We ran HSE on Th2Al16Cu12TlNaO48 [Cmmm, #65] and found that its computed VBM–CBM gap is 2.6 eV.
When V8Al6PdMgO32 [R3, #146] is calculated with r2SCAN+rVV10, the formation enthalpy is -2.6 eV/atom.
We ran r²SCAN on CaSnB2O6 [R-3, #148] and found that its E_ST (electron) is 0.70 eV, its electron polaron level below the CBM is 2.39 eV and its depth of the self-trapped electron level on Sn is 2.39 eV.
When the lithium vanadium nitride LiV26N27 [P-6m2, #187] is calculated with r²SCAN, the density ρ is 6.19 g/cc, the formation energy with respect to competing phases is 32 meV per atom, the atomisation energy per atom is 5.96 eV/atom and the D(E_F) is 0.09 per eV per atom.
We ran r²SCAN on Ca6Zr7TiB14O42 [R-3, #148] (remark: the magnetic order is undecided) and found that its magnetic moment per atom is 0.0 μB/atom.
We ran r²SCAN on the beryllium gallium hafnium oxide Be3Ga2Hf3O12 [Ia-3d, #230] and found that its magnetic moment per atom is 0.0 μB/atom.
When GeO2 [Ia-3] is calculated with r²SCAN, the bulk modulus is 29 GPa. In the lab, GeO2 (amorphous) shows a bulk modulus of 23.9 GPa.
We ran r²SCAN on the (02-21) surface of NiPt3Al6 intermetallic [P-3m1, #164] (no spin) and found that its E_vac − E_F is 4.4 eV.
We ran r²SCAN on HfMn2 intermetallic [P63/mmc, #194] and found that its magnetic moment per atom is 0.0 μB/atom.
We ran r²SCAN on the (110) surface of Ti2RuPd2 [I4/mmm] and found that its E_vac − E_F is 4.4 eV.
When AgLiKAsSe2S2 [C2, #5] is calculated with r2SCAN+rVV10, the atomic volume is 24 A^3/atom.
We ran HSE on SiO(SO4) [P212121] and found that its computed direct band gap is 6.40 eV.
We ran r²SCAN on CdAc2As2P2 [P21, #4] and found that its formation enthalpy is -1.0 eV/atom.
When Pb7GdTh7CmCl48 [P3, #143] is calculated with r2SCAN+rVV10, the computed VBM–CBM gap is 2.6 eV.
When the (0001) surface of lutetium carbide Lu2C [P-3m1, #164] is calculated with r²SCAN, the E_vac − E_F is 3.8 eV.
We ran DD-r2SCANH with spin-orbit coupling on V2TeO7 [P212121, #19] and found that its computed VBM–CBM gap is 4.4 eV.
When CuNiLaSrGe2N2 [Pmm2, #25] is calculated with GGA-PBEsol, the formation enthalpy is -0.7 eV/atom.
We ran r2SCAN+rVV10 on Li6Mo2Te3Se4 [P312] and found that its weighted surface energy γ̄ (Wulff shape) is 0.31 J/m^2, its surface area fraction of the dominant form on the equilibrium crystal shape is 74 % and its elongation of the equilibrium crystal habit is 1.
When the strontium oxide SrO2 [I4/mmm, #139] is calculated with r²SCAN, the atomic volume is 14 A^3/atom. When it is measured, the volume is 13.76 Å³/atom (diffraction).
We ran r²SCAN on Fe6Co3Pd intermetallic [P4/mmm, #123] and found that its density ρ is 8.54 g/cc, its formation energy with respect to competing phases is 29 meV per atom, its atomisation energy per atom is 4.77 eV/atom and its D(E_F) is 0.60 per eV per atom.
We ran HSE on the zinc beryllium oxide Zn3BeO4 [Pmn21, #31] and found that its computed direct band gap is 3.47 eV, its density ρ is 5.37 g/cc and its formation energy with respect to competing phases is 30 meV per atom.
We ran r²SCAN on the (101) surface of VCr2 [I4/mmm] and found that its E_vac − E_F is 3.8 eV.
We ran r²SCAN on the Ga18GdB5N24 (1 -1 3) surface [P1, #1] and found that its specific surface energy is 1.5 J/m^2.
We ran GGA-PBEsol on the lutetium aluminum boride LuAl23B48 [R-3m, #166] and found that its magnetic moment per atom is 0.0 μB/atom.
We ran r²SCAN on the gadolinium bismuth oxide Gd3BiO3 [C2/m, #12] and found that its bulk modulus is 98 GPa.
We ran the study of a defect (r2SCAN+rVV10, against HSE06's band edges) on the H_i defect in copper gallium aluminum telluride Cu2GaAlTe4 [I-4, #82] and found that its defect formation energy E_f (E_F at midgap, most favorable chemical potentials) is 1.77 eV.
When the barium iron tungsten oxide Ba2FeWO8 [I-4, #82] is calculated with r²SCAN, the bulk modulus is 66 GPa.
When the potassium thallium selenide K3TlSe2 [I-42d, #122] is calculated with HSE, the computed VBM–CBM gap is 2.4 eV.
We ran HSE on GaSr4NaAs2Te3 [C2/c, #15] and found that its computed direct band gap is 1.89 eV and its computed E_g^SOC is 1.74 eV.
When NaTlF4 [P3] is calculated with HSE, the computed VBM–CBM gap is 4.3 eV.
When the manganese tin oxide MnSnO4 [P21/c, #14] is calculated with r2SCAN+rVV10, the maximum local moment m_max is 2.48 μ_B, the magnetization is 0.00 T and the energy of the lowest non-ferromagnetic order relative to the ferromagnetic state is -22 meV per magnetic atom.
We ran r2SCANh on the calcium rhodium niobium oxide Ca2RhNbO6 [P21/c, #14] and found that its computed VBM–CBM gap is 2.3 eV.